Task: estimate the rev-vdW-DF2 result for trigonal WSn3S7Se in P3m1, no. 156.
Answer: calculated band gap 0.0 eV

Task: estimate the DFT-PBEsol result for tetragonal BaSrHf2O6 in P4/mmm, no. 123 (+2% [110] uniaxial strain, lateral dimensions fixed).
Answer: calculated band gap 3.4 eV

Task: estimate the DFT-r2SCAN result for monoclinic ordered Ga0.25Al0.75N in Cm, no. 8 (constrained to the InAl3N4 lattice).
Answer: calculated band gap 3.2 eV
In the lab, Ga0.25Al0.75N (alloy, wurtzite, P63mc) shows a band gap of 5.25 eV (film, 300 K, deep-UV photoluminescence).

Q: What does PW91 give for rock-salt SrSe in Fm-3m, no. 225?
A: The calculated band gap is 2.2 eV.
As measured, it has a band gap of 3.81 eV (NaCl type, single crystal, 2 K, indirect, X conduction band to Γ valence band).